DFT results

Calculations on trigonal AlF₆LiMg (P321) with HSE06 yield a calculated energy band gap of 10.47 eV.
With HSE06, we obtain for rhombohedral ordered In₁.₅Ga₀.₅O₃ (R3̄) a magnetization M of 0.00 μB per atom.
With r2SCAN+rVV10, we obtain for hexagonal GeN₂Y₃(101̄0) surface (P6₃/mmc) a surface energy per unit area of 1.33 J m⁻².
With r2SCAN, we obtain for monoclinic O₇Rb₂W₂ (C2/c) a ρ_calc of 5.00 g/cm3, an energy relative to competing phases of 67 meV per atom and a cohesive energy Ec of 5.71 eV atom⁻¹.
With r2SCAN, we obtain for the (112) surface of FePd5As (P4/mmm) a vacuum work function of 4.91 eV.
Calculations on triclinic P₄RuSi₄ (P1) (light: lamp, lifetime: 1, gap: G0W0, bands: semilocal) with G0W0 from r2SCAN, with r2SCAN's spin-orbit correction yield a calculated cell absorber Eg of 1.94 eV. As measured, it has a band gap of 1.9 eV (powder, diffuse reflectance).
Calculations on cubic Cd₇Zr(211) surface (Fm3̄m) with r2SCAN yield a surface energy per unit area of 0.87 J m⁻².
Calculations on orthorhombic Al₂B₂Mn₃ (Cmmm) with PBEsol+DMFT at 600 K with a fixed double counting yield a relative DMFT spectral weight of the magnetic ions at the poorer gap edge (taken as 0 for no gap or a gap set by a wide band) of 0.00 % and an average long-lived magnetic moment of the Mn atoms from DMFT of 1.50 μ_B.
With spin-polarised G0W0 from r2SCAN, we obtain for cubic MgMo₂O₄ (Fd3̄m) (start: r²SCAN) a r²SCAN-based G₀W₀ offset of the lowest unoccupied d level above the conduction band edge of 0.00 eV.
Calculations on orthorhombic Mn₃S₄Se₂ (Pbca) with HSE06 yield a calculated smallest valence-to-conduction band separation at the same k-point of 2.09 eV, a ρ_calc of 4.13 g/cm3 and an energy relative to competing phases of 73 meV per atom.
Calculations on Hf6NiAl2 (P-62m) (temperature: 300) with Boltzmann equation in r2SCAN yield a mean phonon Γ/ω at room temperature (r2SCAN BTE) of 2.38 % and a Wigner coherence term as a fraction of the total lattice thermal conductivity at room temperature (r2SCAN, Boltzmann transport) of 5.48 %.
With HSE06, we obtain for 1T-PtS₂ (P3̄m1) a calculated energy band gap of 1.23 eV. When PtS2 (P-3m1) is measured, the band gap is 0.95 eV.
Calculations on BaMg2N2 (P-3m1) with derived from diffusion Monte Carlo on cohesion (with LDA's fixed nodes) and from the RPA on formation and cohesion (on r2SCAN's orbitals) yield a RPA underestimate of E_coh of 0.10 eV atom⁻¹.
With r2SCAN, we obtain for hexagonal Mn₃Ni (P6₃/mmc) a formation enthalpy of -0.12 eV atom⁻¹.
Calculations on the (001) surface of Ba3Ga4O9 (P-1) with r2SCAN yield a surface energy per unit area of 0.81 J m⁻².
Calculations on orthorhombic BaHgS₂(111) surface (Pmc2₁) with r2SCAN+rVV10 (remark: perhaps lowered by a distortion) yield a surface energy per unit area of 0.64 J m⁻².
Calculations on rhombohedral Ce₃Fe₂Ni₇ (R3̄m) with r2SCAN yield a V/N of 14.7 Å^3/atom.
Calculations on orthorhombic Na₄Ni₂O₅Rb₂ (Pnnm) with r2SCAN+rVV10 yield a formation enthalpy of -1.33 eV atom⁻¹.
Calculations on Cu3In (P63/mmc) with r2SCAN yield a V/N of 13.8 Å^3/atom.
Calculations on orthorhombic BaO₇Si₂V (Cmcm) with r2SCAN+U yield an E(lowest collinear) − E(spin spiral) of 0.0 meV per magnetic atom, a fraction of the spin-twist energy cost canceled by competing exchange interactions of 100 %, a canting angle from collinear alignment of the spin spiral's closest spins that rotate relative to each other of 0.00 ° and a turn angle per unit length of the magnetic spiral of 0 ° per nm.
With HSE06, we obtain for monoclinic Bi₂O₆W (C2/m) a calculated smallest valence-to-conduction band separation at the same k-point of 3.38 eV.
Calculations on hexagonal HfK₂O₃ (P6₃/mcm) with G0W0 from r2SCAN, before the exciton yield a calculated Eg (G0W0, no excitonic correction) of 6.50 eV.
Calculations on hexagonal H₉Ir₂K₃ (P6₃/mmc) with r2SCAN yield a G-modulus of 11 GPa and a Young's modulus of 29 GPa.
Calculations on trigonal CaP₂Zn₂ (P3̄m1) with derived from r2SCAN and from AFQMC on cohesion (with the RPA's size correction) yield a volumetric cohesive energy from auxiliary-field quantum Monte Carlo of 0.1605 eV/Å³.